PtSiS [R3] by HSE06 hybrid DFT -> calculated bandgap energy 2.08 eV
orthorhombic ZnGeN2 [Pna21] by DD-RSH-CAM with spin-orbit coupling -> calculated bandgap energy 3.81 eV; vs measured: band gap = 3.4 eV (vapor-liquid-solid grown, photoluminescence)
LaBi₂Te₄I [R3m] by optB86b-vdW -> calculated bandgap energy 0.94 eV
RhSbSe [P2₁3] by HSE06 hybrid DFT -> calculated bandgap energy 1.21 eV
pyrochlore calcium pyrotantalate by HSE06 hybrid DFT -> calculated bandgap energy 3.79 eV
cadmium metasilicate [I4₁/a] by HSE06 hybrid DFT -> calculated bandgap energy 4.28 eV; vs measured: CdSiO3 (P21/c): band gap = 5.1 eV (powder, 10 K, synchrotron UV-VUV luminescence excitation edge)
Hf5Ge3B [P63/mcm] by r2SCAN meta-GGA -> calculated bandgap energy 0.00 eV
MoGeAs [C2/m] by HSE06 hybrid DFT -> calculated bandgap energy 0.00 eV